Simulation summary

Crystal	Symmetry	Case	experiment	Theory	Remark	Result
cubic Ta₃Al₂C	P4₁32, cubic	-	-	r2SCAN	-	net spin moment 0.00 Bohr magnetons per atom
monoclinic Rh₇Ir₃	C2/m, monoclinic	dilute-limit Ta incorporation	-	r2SCAN	-	solution enthalpy ΔH_sol of tantalum -2.37 eV; enthalpy of dissolution per Ta atom at saturation 0.45 eV; change in supercell volume due to one Ta atom 3.6 Å³
rhombohedral BaSr₂PbF₈	R3̄m, rhombohedral	(101̄4) facet	-	r2SCAN	-	specific surface energy 0.35 J/m2
monoclinic Sc₆As₂S	C2/m, monoclinic	-	-	r2SCAN	-	formation energy per atom -1.21 eV per atom
FeSi-type PdAl	-	-	PdAl (rhombohedral, R-3): density = 7.75 g/cm³ (298 K, X-ray density, X-ray diffraction)	r2SCAN	-	theoretical density 7.70 g/cm³; ΔE vs. competing phases -92 meV per atom; cohesive energy of the solid 4.77 eV per atom; electronic DOS g(EF) 0.25 per eV per atom
monoclinic Ba₂WO₃F₄	Cc, monoclinic	-	-	G0W0 from r²SCAN	-	calculated difference between the direct and fundamental G0W0 band gaps without excitonic effects 0.00 eV
Ni3RuSi2	Pmc21	(130) surface, no spin	-	r2SCAN	-	work function 4.86 eV
trigonal Na₆Sr₁₈PbRu₅O₃₆	P3̄, trigonal	-	-	r2SCAN	-	calculated VBM–CBM gap 0.00 eV
rhombohedral Sc₃MgCu₄	R3̄m, rhombohedral	-	-	r2SCAN	-	r²SCAN adsorption energy of F -2.998 eV
orthorhombic SrAlSiN₃	Pmc2₁, orthorhombic	-	-	r²SCAN+U ΔSCF	-	Ce³⁺ Stokes shift 0.42 eV
triclinic GeV₂O₆	P1̄, triclinic	(011̄) facet	-	r2SCAN	-	work function 6.03 eV
monoclinic ZrO2	P21/c	no spin	ZrO2 (monoclinic, P21/c): band gap = 5.83 eV (direct)	r²SCAN0	-	calculated VBM–CBM gap 6.43 eV
monoclinic Ti₁₅OsS₃₂	C2/m, monoclinic	-	-	r²SCANh	the magnetic order is undecided	net spin moment 0.04 Bohr magnetons per atom
orthorhombic Zn₂TaN₃	Cmc2₁, orthorhombic	(100) facet	-	r2SCAN	-	electron affinity Eea calculated with a semilocal XC functional 3.15 eV; semilocal ionization energy 5.82 eV
rhombohedral Cd₄ZnO₅	R3m, rhombohedral	-	Cd0.8Zn0.2O (alloy, Fm-3m): optical gap = 2.52 eV (film, Optical gap)	r2SCAN	-	calculated VBM–CBM gap 0.13 eV
monoclinic Be₂Ge₂AsP₃	C2, monoclinic	Li in an interstitial position	-	a hydrogen-like model (on r²SCAN's band mass)	a hydrogen-like estimate	depth of the defect donor level below the conduction band edge (DD-RSH-CAM functional) 0.04 eV; deepest defect level from the nearest band edge (DD-RSH-CAM) 0.04 eV
monoclinic ScGa₁₁Si₃₆C₃₆N₁₂	Cm, monoclinic	-	-	r2SCAN	-	net spin moment 0.00 Bohr magnetons per atom
Mg2IrCu3	R-3m	(01-15) surface	-	r2SCAN	-	work function 4.22 eV
triclinic BiSc₁₇Ir₆O₃₆	P1, triclinic	-	-	r²SCANh	-	atomic volume 11.8 Å^3/atom
tetragonal Sr₄Bi₂O	I4mm, tetragonal	substitutional Y on the Sr site	-	the study of a defect (r²SCAN+rVV10, against HSE06's band edges)	-	ΔEf of the defect at midgap under optimal growth conditions for its formation -0.02 eV; formation energy of the defect on its preferred site (Fermi level at midgap, most favourable chemical potentials) -0.02 eV
Eu3Au	Pnma	-	-	r2SCAN	-	site magnetic moment (max.) 6.96 μB; net magnetization 1.93 T; absolute DOS spin polarization at EF 53 %; FM stabilisation energy against the most favourable competing order 49 meV per magnetic atom
monoclinic Na₄AlTiSi₂O₈(PO₄)	Cc, monoclinic	-	-	r2SCAN	-	formation energy per atom -2.78 eV per atom
trigonal Bi₇Ge₈SbTe₂₀	P3m1, trigonal	-	-	r²SCAN+D4	-	formation energy per atom -0.14 eV per atom
La2ZnO4	P42/ncm	-	-	HSE06	-	calculated smallest direct gap 3.09 eV; calculated energy gap including spin-orbit interaction 3.10 eV